Computed values

[r²SCAN] ZnCu2GeTe4 (space group I-42m, no. 121): lattice parameter a = 6.027 angstrom, lattice parameter c = 12.00 angstrom; vs observed: a = 5.99 Å (powder)
[r²SCAN] InScS2, (11-20)-oriented film, about 7 Å thick (on the ordered crystal's own axes), with Te for the outermost S: valence band maximum below the vacuum level = 4.84 eV
[PBEsol] Fe4Cs7F15 (space group P2_1/c, no. 14), aluminum substituting for iron (site 1 of 2), 1 in 8: energy of substitution = -4.21 eV
[LDA] trigonal GeSb4Te7, palladium substituting for germanium, 1 in 4 (remark: doubtful: it includes the strain energy of another functional's geometry): energy of substitution = -0.07 eV